{"compound": "NbOI2", "space_group": "C2, #5", "method": "r2SCAN+rVV10", "calculated density [g/cm³]": 5.55, "ΔE vs. competing phases [meV atom⁻¹]": -34, "cohesion energy [eV/atom]": 4.60}
{"compound": "ordered LaGa0.5Al0.5O3", "space_group": "R-3, #148", "method": "HSE06 hybrid DFT", "volume [Å^3/atom]": 11}
{"compound": "ordered Ge0.5Si0.5As", "space_group": "P3m1, #156", "method": "r2SCAN+D4", "bulk elastic modulus [GPa]": 35}
{"compound": "Be4B6O13", "space_group": "I-43m, #217", "method": "r2SCAN meta-GGA", "magnetic moment [μB/atom]": 0.0}
{"compound": "Be5Ba", "space_group": "P6/mmm, #191", "method": "DFT (PBEsol)", "magnetic moment [μB/atom]": 0.0}
{"compound": "Ir5Rh3Sb8Se6S2", "space_group": "P1, #1", "method": "Meep, on r2SCAN with the gap of HSE06", "wire-grid extinction ratio (ER) at λ = 365 nm [dB]": 56.6, "wire-grid polarizer transmittance at 365 nm [%]": 57}
{"compound": "BaCaSiO3CN2", "space_group": "Cc, #9", "method": "r2SCAN meta-GGA", "G [GPa]": 18, "tensile modulus [GPa]": 48}
{"compound": "Ta2AgKSi4O14", "space_group": "Cmm2, #35", "method": "HSE06 hybrid DFT", "theoretical direct band gap [eV]": 5.17, "theoretical energy gap including spin-orbit interaction [eV]": 5.10}
{"compound": "YbRu2Ir2Sb12", "space_group": "C2/m", "method": "r2SCAN meta-GGA", "G [GPa]": 64, "tensile modulus [GPa]": 160}
{"compound": "ordered HgGeAs0.5P1.5", "space_group": "C2, #5", "method": "HSE06 hybrid DFT", "theoretical direct band gap [eV]": 0.49}
{"compound": "Y3GaTe6", "space_group": "Cmc21", "method": "first-order quasi-harmonic phonons in HSE06 (with r2SCAN's k-mesh correction)", "HSE06 volume at 300 K including vibrational effects [Å^3/atom]": 32.80, "absolute ratio of negative- to positive-Grüneisen mode contributions to thermal expansion at 300 K (HSE06) [%]": 0.00}
{"compound": "NOPF6(10-1) surface", "space_group": "Cm, #8", "method": "r2SCAN+rVV10", "γ_surf [J m⁻²]": 0.2}
{"compound": "Ta3AlC2", "space_group": "R3m", "system": "(10-14) surface", "method": "r2SCAN meta-GGA", "γ_surf [J m⁻²]": 2.2}
{"compound": "DySb3Se6", "space_group": "P21/m", "method": "r2SCAN+rVV10", "ΔE vs. competing phases [meV atom⁻¹]": 20}
{"compound": "TlBiHf2(BO3)4", "space_group": "P-1", "method": "r2SCAN meta-GGA", "theoretical energy gap [eV]": 3.8}
{"compound": "GaS", "space_group": "Pnnm, #58", "system": "temperature: 300", "method": "Boltzmann equation in the hybrid HSE06", "average lattice thermal conductivity at 300 K (HSE06) [W/(m K)]": 10.9, "min. principal κL (300 K, BTE, HSE06) [W/(m K)]": 6.59, "lattice thermal conductivity anisotropy ratio κ_max/κ_min at 300 K (BTE, HSE06)": 2.01, "HSE06-BTE average phonon linewidth normalized by frequency at 300 K [%]": 1.49, "HSE06 BTE fraction of phonon thermal conductivity arising from intermode tunneling at 300 K [%]": 1.15, "measured": "GaS (P63/mmc): thermal conductivity = 10 W/(m K) (single crystal, in the basal plane, 295 K, steady-state heat flow)"}